Computed values

r2SCAN meta-GGA predicts that Hf2NaN3 (Immm, #71) (remark: without LO-TO splitting) has a maximum zone-center phonon frequency (no LO-TO splitting) of 645 1/cm.
r2SCAN+rVV10 predicts that MgF2 (I4/m, #87) (remark: without LO-TO splitting) has a maximum zone-center phonon frequency (no LO-TO splitting) of 577 1/cm. As measured, MgF2 (P42/mnm) has a highest zone-centre phonon of 515 cm⁻¹ (polarized Raman scattering at room temperature).